Formula	Space group	System	Method	Result	experiment
AgNi<sub>2</sub>VS<sub>4</sub>	P-42m	-	GGA-PBEsol	calculated band gap 0.00 eV	-
Ge<sub>3</sub>Si<sub>11</sub>	R3m	[1-100] axis strained uniaxially by +0.8%	GGA-PBEsol	volume 20.6 Å³ per atom	-
diindium pentatelluride	I4/m	under biaxial strain of -3% in the (001) plane	HSE06	volume 34.1 Å³ per atom	unstrained In2Te5 (C2/c): volume 35.19 Å³/atom (diffraction)
MgNbI<sub>4</sub>	R-3m	-	r2SCAN+D3(BJ)	formation energy -0.93 eV per atom	-